First-principles data

| formula | space group | system | method | remark | result | expt. |
|---|---|---|---|---|---|---|
| AgIn2 intermetallic | I4/mcm | - | PET-OMat-S (machine-learned potential) | - | cell volume per atom 25 Å3/atom | volume = 22.17 Å³/atom (diffraction) |
| Mo2SeTe3 | P2_1/m | [001]–[010] shear strain: +1.12% | r2SCAN+D3(BJ) | - | N(E) within ~0.4 eV of E_F 0.290 states/eV per atom; strain energy per atom 0.170 meV/atom; σ_shear 0.213 GPa | - |
| RhPtCd4 | I4/mmm | - | MACE-MPA-0 (machine-learned potential) | - | ΔH_f -0.3 eV atom⁻¹ | - |
| yttrium indium gallium oxide (YIn2GaO6) | R3 | - | SevenNet-0 (machine-learned potential) | - | ΔH_f -2.1 eV atom⁻¹ | - |
| In2AsSb | P-4m2 | - | PET-OMAD-S+D3(BJ) (machine-learned potential) | - | elastic tensor component C44 29.72 GPa; VRH Poisson's ratio 0.314; Vickers hardness predicted by an empirical model 3.362 GPa; longitudinal sound velocity v_l (polycrystalline) 3.747 km/s; S-wave velocity of the polycrystalline material 1.952 km/s; Θ_D (elastic) 208.6 K | - |
| hafnium molybdenum carbide (HfMoC2) | R3m | - | PBE | - | cell volume per atom 14 Å3/atom | - |
| AgCuAs2S2 | Pmc2_1 | +0.8% strain applied along the [100] axis | PBEsol | - | N(E) within ~0.4 eV of E_F 0.122 states/eV per atom; strain energy per atom 0.203 meV/atom; tension-positive uniaxial stress 0.380 GPa | - |
| Li3Zn2SbO6 | C2/m | - | LDA | - | length of lattice vector a 5.196 angstrom; b-axis lattice constant 8.956 angstrom; unit cell dimension c 5.099 angstrom; calculated density 5.510 g/cm³; mean distance to the closest neighbouring atom 2.038 angstrom; β (conventional cell) 110.2 ° | - |
| lead chloride (PbCl2) | Fm-3m | +1.5% strain applied along the [110] axis | PBEsol | - | cell volume per atom 28 Å3/atom | unstrained PbCl2 (Pnma): volume = 25.91 Å³/atom (diffraction) |
| Zn5S2Se2Te | R3m | - | PBEsol | - | cell volume per atom 22 Å3/atom | - |
| yttrium scandium gallium nitride (Y6ScGaN8) | C2/m | +1% strain along the [001] axis, no transverse cell relaxation | PBEsol | - | computed bandgap 0.3 eV | - |
| tungsten molybdenum telluride (WMoTe4) | - | sheet | r2SCAN | - | computed bandgap 1.3 eV | - |
| YCl | P-3m1 | - | rVV10 | doubtful: the cell is unstable against strain in DFT | K_0 30 GPa | - |
| Sb2S3 | - | sheet, on the lattice of Sb2Se3 | LDA | - | mean distance to the closest neighbouring atom 2.545 angstrom; distance between the outermost atomic planes 5.409 angstrom; S-site bond distance averaged over the first neighbor shell 2.730 angstrom | - |
| NaLaSn2S6 | P4/mmm | - | WC | - | ΔH_f -0.9 eV atom⁻¹ | - |
| SrSnHf2O6 | P4/mmm | - | vdW-DF-C09 | doubtful | m_e* 0.86 m_0 | - |
| Sn3S2Se | P2/m | - | PET-OMat-S (machine-learned potential) | - | cell volume per atom 26 Å3/atom | - |
| hexagonal Na3Sb | P6_3/mmc | - | PBE+D3 | - | direction-averaged hole mass m_h (harmonic mean) 0.196 m_0 | - |
| BaSrOTe | P4/mmm | - | LDA | doubtful | direction-averaged hole mass m_h (harmonic mean) 0.828 m_0 | - |
| HfSn3Se6S2 | - | sheet, -1.5% biaxial strain in its plane | PBE0@PBE | - | computed direct band gap 1.556 eV | - |
| Ga2NP | P3m1 | -1.2% biaxial strain parallel to (0001) | PBE | - | N(E) within ~0.2 eV of E_F 0.083 states/eV per atom | - |
| cesium lead mercury bromide (Cs2PbHgBr6) | P4/mmm | at a pressure of 3 GPa | PBE | - | cell volume per atom 36 Å3/atom | - |
| 1T-SnSSe | - | at a pressure of 0.5 GPa | PBE+D3(BJ) | doubtful | ε_s 19 | - |
| antifluorite K2Se | - | - | LDA | - | computed bandgap 2.1 eV | - |